Simulation summary

| Compound | Space group | Case | Functional | Remark | Magnetic moment [μ_B/atom] | expt. |
|---|---|---|---|---|---|---|
| KTl2CrF6 | Fm-3m | - | r2SCAN meta-GGA | - | 0.30 | - |
| MgNiV4O8 | Cc, #9 | - | r2SCAN meta-GGA | - | 0.00 | - |
| MnCo | R-3m, #166 | +2% uniaxial strain along [11-20], other dimensions held | DFT (PBE) | doubtful | 0.42 | - |
| Co2FeVO6 | P-1, #2 | - | PBE+U | - | 0.00 | - |
| BaNiAlF7 | C2/c, #15 | - | r2SCAN meta-GGA | - | 0.20 | - |
| TlMn6VO12 | C2/m, #12 | - | PBE+U | - | 1.21 | - |
| Li2Hf2MnF14 | C2/m, #12 | - | r2SCAN meta-GGA | - | 0.16 | - |
| FeCoPtNi | Pmmm, #47 | -0.75% biaxial strain in the (001) plane | WC | - | 1.39 | unstrained Fe0.25Co0.25Ni0.25Pt0.25 (alloy, Fm-3m): saturation moment per atom = 1.456 μB (50 K, isothermal magnetization curve) |
| pyrochlore Y2Mn2O7 | - | spins ferromagnetic | HSE03 | - | 0.55 | Y2Mn2O7 (Fd-3m): saturation moment per atom = 0.4818 μB (powder, 5 K, magnetization versus field) |
| Co2Pd | I4/mmm, #139 | - | DFT-LDA | - | 1.26 | - |
| MgCoO2 | R-3m, #166 | - | LDA+U | - | 0.75 | - |
| MnGeO4 | Cmmm, #65 | - | DFT-LDA | not the ground state | 0.49 | - |
| rutile-type CoF2 | - | -0.8% biaxial strain in the (001) plane | DFT (PBEsol) | - | 1.00 | - |
| TlMnW2O8 | P2/c, #13 | - | r2SCAN meta-GGA | - | 0.35 | - |
| AlWCo6 | P4/mmm, #123 | - | r2SCAN meta-GGA | - | 0.60 | - |
| alpha-MnTe | - | spins alternating (10-10) planes | DFT (PBE) | - | 0.00 | - |
| TaMnMoP3 | R3, #146 | on the lattice of TaWMoP3 | DFT (PBE) | - | 0.36 | - |
| Dy2IrNi | Fm-3m, #225 | +0.5% uniaxial strain along [001] | DFT (PBEsol) | - | 2.41 | - |
| Cr2PSb | P-6m2, #187 | on the lattice of Cr2PAs | r2SCAN+rVV10 | - | 1.21 | - |
| SrRuO3 | Imma, #74 | - | HSE03 | - | 0.40 | SrRuO3 (orthorhombic distorted perovskite (GdFeO3 type), Pnma): saturation moment per atom = 0.28 μB (high-field magnetization) |
| Ni3Pd | Pmm2 | - | DFT-LDA | - | 0.54 | Ni0.75Pd0.25 (alloy, Fm-3m): saturation moment per atom = 0.59 μB |
| Mn2AlB2 MAB phase | Cmmm | +1% uniaxial strain along [100], other dimensions held | DFT (PBE) | - | 0.15 | - |
| CoNiCu | P3m1 | - | DFT (PBEsol) | - | 0.75 | - |
| CrSeTe | P3m1, #156 | - | optB88-vdW | - | 0.80 | - |
| Sc3Ni5B2 | P4/mbm | - | DFT (PBE) | - | 0.00 | - |
| cubic perovskite KMnF3 | Pm-3m | +1% biaxial strain in the (001) plane | DFT (PBEsol) | - | 0.00 | - |
| CrTa | Cmmm, #65 | on the lattice of GaTa | DFT (PBEsol) | - | 0.00 | - |
| Na3Fe3TeO8 | C2/m, #12 | - | PBE+U | - | 0.87 | - |
| β-CrPO4 | - | +1.5% biaxial strain in the (001) plane | DFT (PBEsol) | not the ground state | 0.50 | - |
| Mn2FeCo | Pmmm, #47 | +1.5% biaxial strain in the (001) plane | r2SCAN meta-GGA | - | 1.71 | - |
| BaFeO3 | Pm-3m, #221 | +2.25% shear strain between [001] and [110] | r2SCAN meta-GGA | - | 0.80 | unstrained BaFeO3 (cubic perovskite, Pm-3m): saturation moment per atom = 0.7 μB (powder, in a saturating field, magnetisation) |
| double perovskite Ca2CoOsO6 | - | - | PBE+U | - | 0.10 | saturation moment per atom = 0.177 μB (powder, 5 K, SQUID hysteresis loop to 5 T) |